compound  space group  case  theory  result  expt.
BaMg2Al2  I4/mmm  -  r²SCAN  fraction of incident solar radiation absorbed by a flat surface 42 %; Q$_{LSP}$ (−ε′/ε″) at 555 nm 0.31; optical reflectance for 555 nm light 53 %; visible light transmittance of a film 10 nm thick 31 %; reflectance difference between polarizations at 555 nm 4 points; ratio of the second-largest to the largest principal plasma energy 0.78  -
CaIn$_{2}$Te$_{4}$  No. 82  element: In  PET-OMAD, harmonic (on a structure that the potential relaxed and DFT didn't)  MLIP-predicted lowest ω$_{opt}$(Γ) (< 0 if imaginary) 48 cm^-1; MLIP highest zone-center phonon frequency without the non-analytical correction 180 cm^-1; minimum phonon frequency over cell-doubling q-points with a machine-learned interatomic potential (negative values denote imaginary frequencies) -43 cm^-1; imaginary soft-mode frequency from an ML potential (most negative value, 0 if none) -43 cm^-1; MLIP maximum phonon frequency 191 cm^-1  -
tetragonal yttrium dicarbide  -  -  r²SCAN  mean atomic volume 14 Å3/atom  volume 13.95 Å³/atom (diffraction)
thorium tetrachloride (ThCl$_{4}$)  No. 141  -  r²SCAN+rVV10  ΔH$_{f}$ -2.6 eV atom⁻¹  formation enthalpy -285 kcal/mol (298 K)
LaBi$_{3}$S$_{6}$  No. 26  -  r²SCAN+rVV10  calculated VBM–CBM gap 1.8 eV  -
LiNbN2  P63/mmc  -  r²SCAN  effective electron mass m$_{n}$* in the direction of lowest mass 0.56 m_e; maximum directional electron effective mass 0.57 m_e; electron DOS mass 1.24 m_e; CB to CB+1 separation ΔE at the CBM k-point 0.77 eV; minimum interband spacing to the next-higher band over near-edge electron states 0.61 eV; m$_{h}$* along the lightest direction 0.46 m_e  -
Zr$_{2}$Pt$_{3}$AgSb$_{3}$  No. 44  -  r²SCAN+rVV10  total magnetic moment per atom 0.0 μB per atom  -
B1 magnesium oxide  -  -  r²SCAN  hole effective mass in the heaviest direction 2.25 m_e; splitting between the top two valence bands at the VBM 0.00 eV; minimum interband spacing to the next-higher band over near-edge electron states 5.00 eV; minimum splitting between the top two valence bands near the VBM 0.00 eV  -
C49 titanium disilicide  -  -  r²SCAN, from the Fermi surface  average plasma frequency 3.28 eV  TiSi2 (Fddd): plasma energy 4.2 eV (Drude fit to optical constants)
cesium tin bromide (CsSnBr$_{3}$)  No. 140  -  HSE06  calculated VBM–CBM gap 0.9 eV  -
BaMgBiH  No. 156  -  r²SCAN with independent particles and r²SCAN's gap, at long wavelengths  static birefringence Δn (IPA) 0.233; index of refraction n(λ → ∞) at the independent-particle level 2.99  -
SrBi$_{2}$Sb$_{2}$O$_{9}$  No. 139  -  r²SCAN  hole effective mass in the heaviest direction 5.12 m_e; splitting between the top two valence bands at the VBM 0.22 eV; minimum interband spacing to the next-higher band over near-edge electron states 1.40 eV; minimum splitting between the top two valence bands near the VBM 0.13 eV  -
ordered MnI$_{1.5}$Br$_{0.5}$  No. 156  -  r²SCAN+rVV10  density 4.98 g/cm3; signed distance to the hull of all other phases (positive above) 13 meV atom⁻¹; E$_{coh}$ per atom 3.03 eV atom⁻¹  -
NaMnSb  No. 129  transition: Néel  r²SCAN+rVV10 fit to orders  mean-field Néel temperature T_N from energy mapping 1095 K; Weiss constant from a fit to ordered spin states -1678 K; magnon bandwidth W from a fit to the energies of magnetic configurations 127 meV; magnon speed from a fit to the energies of magnetic configurations 27.0 km s⁻¹  -
CaMgTi2O6  R-3  -  DD-r²SCANH  smallest vertical gap relative to the band gap E$_{g}$, both from DD-r2SCANH 0.00 eV  -
Mg$_{2}$RuH$_{6}$  No. 87  -  r²SCAN  signed distance to the hull of all other phases (positive above) -95 meV atom⁻¹  -
Y2PtCu  Fm-3m  -  r²SCAN  total magnetic moment per atom 0.0 μB per atom  -
LuMg$_{2}$B$_{6}$  No. 191  -  r²SCAN  ΔH$_{f}$ -0.4 eV atom⁻¹  -
Li$_{12}$Zn$_{3}$Al$_{3}$Sn$_{2}$  No. 44  wavelength: 800, thickness: 10  PBEsol, from the optical spectrum  conduction-electron plasma energy 4.87 eV  -
ordered ZnGe$_{0.5}$Si$_{0.5}$As$_{2}$  No. 82  -  a fit to the RPA's screening (on r²SCAN's bands)  inverse range of the dielectric screening 1.21 Å⁻¹  -
Ca$_{2}$NiHg  No. 225  -  r²SCAN  mean atomic volume 23 Å3/atom  -
K$_{2}$LiAlH$_{6}$  No. 225  -  r²SCAN  total magnetic moment per atom 0.0 μB per atom  -
Li3NiSi  R3m  -  r²SCAN  mean atomic volume 13 Å3/atom  -
GaSeBr  No. 14  -  rev-vdW-DF2  mean atomic volume 28 Å3/atom  -